| formula | symmetry | system | measured | method | remark | result |
|---|---|---|---|---|---|---|
| Si₂CGe | Cm | (010) facet, 6.9 Å film | - | LDA | - | electron affinity 4.75 eV |
| Sn2Ge3Si3 | Pm | neutral Ge-on-Sn antisite (site 1 of 2), 32-atom cell | - | GGA-PBE | - | density of electronic states g(E) within roughly 0.4 eV on either side of the Fermi level 0.092 states/eV per atom |
| rutile SnO2 | P42/mnm | N substituting for O, under +3% of biaxial strain in the (001) plane, 12.5% N | undoped SnO2 (P42/mnm): band gap 3.47 eV (298 K) | GGA-PBEsol | - | calculated largest energy gap near the Fermi level 0.640 eV; calculated HOMO-LUMO energy gap ΔEHL 0.640 eV |
| CdHgZr2P3Cl3 | Cm | - | - | LDA | - | calculated bandgap energy 0.35 eV |
| Y₃BiO₄SeS | Amm2 | - | - | GGA-PBEsol | - | average distance from S to its 20 nearest neighbors 3.452 Å |
| Mo₃B₂ | P4/mbm | neutral H interstitial (Hᵢ), 30-atom cell | - | r2SCAN+D3(BJ) | - | density of electronic states g(E) within roughly 0.4 eV on either side of the Fermi level 0.477 states/eV per atom |
| nickel disilicide | I4/mcm | neutral C interstitial (Cᵢ), under +0.8% of biaxial strain in the (001) plane, 24-atom cell | - | r²SCAN | - | density of electronic states g(E) within roughly 0.4 eV on either side of the Fermi level 0.270 states/eV per atom |
| zincblende cuprous bromide | - | (110) facet, 15.8 Å film | - | GGA-PBEsol | - | ionization potential 5.10 eV |
| CdInAlS₄ | R3m | isolated sheet, 2 layers | - | PBE+D3(BJ) | - | average nearest-neighbour interatomic distance 2.376 Å; vertical distance between the top and bottom atoms 21.98 Å; average interlayer distance d 12.47 Å |
| WTaS4 | P-3m1 | neutral Ta vacancy, 48-atom cell, from the pure elements | - | PET-MAD-S 1.6 (machine-learned potential) | doubtful: it includes the strain energy of another functional's geometry | E_form 5.55 eV |
| TiNbGe₂ | Cmmm | - | - | GGA-PBEsol | - | volume per atom 16.0 Å³/atom |
| WOSe | P-6m2 | Nb substituting for W (next to 6 O), 25% Nb | - | r²SCAN | - | calculated HOMO-LUMO energy gap ΔEHL 0.000 eV |
| TiCoGe | P-62m | - | - | r²SCAN | doubtful: it includes the strain energy of another functional's geometry | heat of formation -0.57 eV per atom |
| Ge₂STe | Cm | (010) facet, 8.1 Å film | - | GGA-PBE | - | average nearest-neighbour interatomic distance 2.528 Å; distance between the top and bottom atomic planes of the slab 6.387 Å; minimum interatomic distance 2.389 Å |
| TaPbSe₂ | P-6m2 | (11-20) facet, 7.0 Å film | - | r²SCAN | doubtful | density of electronic states g(E) within roughly 0.2 eV on either side of the Fermi level 0.365 states/eV per atom |
| ZrNiAl | P-62m | (10-10) surface, 17.7 Å film | - | GGA-PBEsol | - | E_surf 2.32 J/m2 |
| cesium monoxide | R-3m | (11-20) facet, 6.4 Å film | bulk Cs2O (R-3m): smallest direct gap 2.2 eV (powder, 4.2 K, optical absorption) | HSE06@PBE | - | calculated smallest direct gap 1.885 eV |
| α-tin(II) selenide | Pnma | isolated sheet, 2 layers | SnSe (orthorhombic (GeS-type, Pnma)): ionisation energy 4.92 eV ((100) face, XPS secondary cut-off) | LDA | - | ionization potential 4.69 eV |
| w-BN | P63mc | (11-20) surface, 6.4 Å film | bulk BN (hexagonal (h-BN), P63/mmc): band gap 5.8 eV (reflection) | GGA-PBEsol | - | calculated bandgap energy 3.54 eV |
| HfZrSi2O8 | I-4m2 | B substituting for Si (site 2 of 2), 1 in 8 | - | LDA | doubtful: it includes the strain energy of another functional's geometry | ΔE_sub 3.52 eV |
| Mn3CuC | R-3m | - | - | GGA-PBEsol | doubtful | net magnetization 1.39 μB per atom |
| Hf₃ZrO₈ | P1 | neutral Hf vacancy (VHf) (site 1 of 3), 24-atom cell | - | GGA-PBE | - | mean outward displacement of first-shell atoms from the defect site 0.260 Å; maximum host-atom displacement 0.864 Å |
| ZrSnSe₄ | Imma | (110) facet, 8.2 Å film | - | MS2 | - | ionization potential 6.08 eV |
| InGaAlAs₃ | P3m1 | (11-20) facet, 8.2 Å film | - | HSE06@PBE | - | electron affinity 3.69 eV |